Calculated properties

| compound | space group | theory | remark | E_f [eV per atom] | experiment |
|---|---|---|---|---|---|
| YAu4Al8 | #139 | GGA-PBE | - | -0.3 | - |
| Pb3Sn | #12 | PET-OMAD-S (machine-learned potential) | doubtful | 0.0 | - |
| GePb2C2 | R3m | rev-vdW-DF2 | - | 0.9 | - |
| Sn3C2Ge | P63mc | r²SCAN+D3(BJ) | doubtful: it includes the strain energy of another functional's geometry | 0.7 | - |
| ZnNiCo4S8 | F-43m | GGA-PBE | - | -0.5 | - |
| HfZrTi2Se8 | P2/m | SCAN | doubtful: it includes the strain energy of another functional's geometry | -1.4 | - |
| Au4InGa | #5 | DFT-LDA | doubtful: it includes the strain energy of another functional's geometry | -0.1 | - |
| MoWN2 | #156 | GGA-PBEsol | doubtful: it includes the strain energy of another functional's geometry | -0.7 | - |
| NaYSn2O6 | #123 | DFT-LDA | doubtful: it includes the strain energy of another functional's geometry | -2.2 | - |
| Hf2Zr2N3 | #160 | PET-OMAD-S (machine-learned potential) | - | -1.7 | - |
| hafnium silicate (HfSiO4) | #51 | GGA-PBE | - | -3.0 | HfSiO4 (I41/amd): formation enthalpy = -2050 kJ/mol (powder, 298 K, drop solution calorimetry) |
| Nb2CPb | P63/mmc | PET-OMat-S (machine-learned potential) | - | -0.3 | - |
| γ-Na2Ti3Cl8 | - | GGA-PBEsol | - | -1.6 | - |
| NiAg | #166 | GGA-PBE | - | 0.3 | - |
| nickel orthotellurate (Ni3TeO6) | #146 | GGA-PBEsol | - | -0.9 | formation enthalpy = -1265 kJ/mol (powder, 298 K, transpiration vapour pressure) |
| WMoRu5Ir | Amm2 | SCAN | doubtful: it includes the strain energy of another functional's geometry | -0.1 | - |
| WMoTe4 | #187 | DFT-LDA | - | -0.2 | - |
| SnWO5 | #107 | GGA-PBE | doubtful: it includes the strain energy of another functional's geometry | -1.6 | - |
| Ga3AlAs3P | Amm2 | DFT-LDA | doubtful: it includes the strain energy of another functional's geometry | -0.4 | - |
| ZrTaSi4 | #22 | PBE+rVV10L | doubtful: it includes the strain energy of another functional's geometry | -0.5 | - |
| MgZn3O4 | #215 | MACE-MPA-0 (machine-learned potential) | - | -1.9 | - |
| Mg4S3Te | P3m1 | PET-MAD-S 1.6 (machine-learned potential) | - | -1.5 | - |
| HgSnS3 | #148 | PET-OMat-S+D3(BJ) (machine-learned potential) | - | -0.4 | - |
| Sn4S3Se5 | Cm | PET-OMAD-S+D3(BJ) (machine-learned potential) | - | -0.4 | - |